formula  symmetry  case  method  calculated VBM–CBM gap [eV]  measured
orthorhombic Cd2HgSTe2  #44  (010) slab, 8.9 Å thick film  PBEsol  0.8  -
α-GeSe  Pnma  sheet, 3 layers  HSE06@PBE  1.4  GeSe (Pnma): band gap 1.26 eV (nanostructure, 4 layers, diffuse reflectance)
orthorhombic Co2NiSi6  #71  (100) slab, 3.8 Å thick film  PBE  0.0  -
orthorhombic MnVP2  #31  -  PBEsol  0.0  -
rhombohedral GaAlAsBi  #160  (11-20) slab, 6.5 Å thick film  PBE+D3(BJ)  0.0  -
rhombohedral Sb2SeTe2  #160  isolated sheet, 2-layer-thick film  HSE06  0.6  bulk Sb2SeTe2 (alloy, R-3m): band gap 0.42 eV (98 K, FTIR)
NbC  -  (001) film, about 9 Å thick, with In for the outermost Nb  LDA  0.0  -
zincblende AlP  #216  (110) slab, 7.7 Å thick film  HSE06  2.1  bulk AlP (F-43m): band gap 2.45 eV (300 K, indirect absorption edge)
monoclinic BiSb3Se6  #8  -  rev-vdW-DF2  0.0  -
Al6As5P  P31m  -  r2SCAN  2.1  -
ilmenite-type CdSnO3  -  -  r2SCAN  1.5  band gap 3.07 eV (ilmenite)
CsPbI3  P4/mbm  -  revPBE+D3(BJ)  1.5  -
monoclinic ordered Sn0.5Ge0.5SSe  #11  -  LDA  0.3  -
Al4As3P  P-43m  -  PBE+SOC  1.3  -
monoclinic CuFeI4  #10  isolated sheet, 2-layer-thick film  rev-vdW-DF2  0.0  -
rhombohedral Y2O3  #167  -  PBE  4.6  Y2O3 (Ia-3): band gap 5.6 eV (approximate)
Ti4CN3  P4/mmm  (110) surface, 8.5 Å film  LDA  0.0  -
ZrSn2S6  C2/m  sheet, 2 layers  PBE+D3(BJ)  0.9  -
tetragonal HfO2  #137  -  HSEsol  6.2  HfO2 (phase not stated): band gap 6.0 eV (gate dielectric)
Sc2O3  C2/m  (100) surface, 16.9 Å film  HSE06  5.5  bulk Sc2O3 (cubic, Ia-3): band gap 6.0 eV
cubic CsRbPdCl6  #216  -  HSE03  2.2  -
WMoSe2Te2  Pm  sheet, 1 layer  HSE06  1.8  -
orthorhombic TaMo  #65  (100) slab, 6.4 Å thick film  PBEsol  0.0  -
monoclinic In3Ga2Al3P3N5  #8  -  HSEsol  0.0  -